Computed values

## CSi₂O₆ (C2, no. 5)
RPBE results
calculated minimum direct energy gap: 6.864 eV

## beta-tin monotelluride, +1% (001) biaxial strain
mBJ results
calculated minimum direct energy gap: 0.211 eV
observed: unstrained SnTe (Fm-3m): band gap 0.2 eV

## Lu2GaAlO6 (Cm)
PBE0@PBE results
calculated minimum direct energy gap: 4.806 eV

## Hf2ZrSi3N8 (P1)
HSE06@PBE results
calculated minimum direct energy gap: 4.011 eV

## ScInS₂Te (Imm2, no. 44)
DFT-HSE06 results
calculated minimum direct energy gap: 2.454 eV

## BaSr₂Ti₃O₉ (P3̄m1, no. 164)
DFT-PBEsol results
calculated minimum direct energy gap: 1.942 eV

## WMoO₆ (P2₁, no. 4)
DFT-PBE results
calculated minimum direct energy gap: 1.375 eV

## W₄SSe₇ (P3m1, no. 156), [11̄00] axis strained by +3.6%, remaining dimensions unchanged
HSE06@PBE results
calculated minimum direct energy gap: 1.325 eV

## thortveitite-type indium digermanate (C2/m, no. 12), P = 6 GPa
HSE06@PBE results
calculated minimum direct energy gap: 4.089 eV
observed: In2Ge2O7 (C2/m) at ambient pressure: band gap 4.43 eV

## GeSi₅N₈ (I4̄, no. 82)
PBE0@PBE results
calculated minimum direct energy gap: 5.951 eV

## InSbSeTe₂, sheet
DFT-HSE06 results
calculated minimum direct energy gap: 1.280 eV

## Al₄As₃P (P3m1, no. 156)
DFT-PBE results
calculated minimum direct energy gap: 1.790 eV

## vacancy-ordered double perovskite Cs2SnCl6 (Fm-3m), -3% biaxial strain in the (001) plane
GW (G0W0@PBE) results
calculated minimum direct energy gap: 4.892 eV
observed: unstrained Cs2SnCl6 (cubic vacancy-ordered double perovskite, Fm-3m): optical gap 3.97 eV (powder, UV-visible reflectance/absorption)

## MoSSe (P6₃mc, no. 186)
optB88-vdW results
calculated minimum direct energy gap: 1.462 eV

## monoclinic indium(II) selenide
GW (G0W0@PBE) results
calculated minimum direct energy gap: 1.521 eV
observed: InSe (hexagonal layered): smallest direct gap 1.4 eV

## alpha-germanium(II) telluride (R3m, no. 160), +0.5% uniaxial deformation along [112̄0]
DFT (LDA) results
calculated minimum direct energy gap: 0.552 eV